Simulation summary

NiO (Fm-3m) by r²SCAN+U => cell parameter a 4.183 angstrom; vs observed: a = 4.17 Å (powder XRD)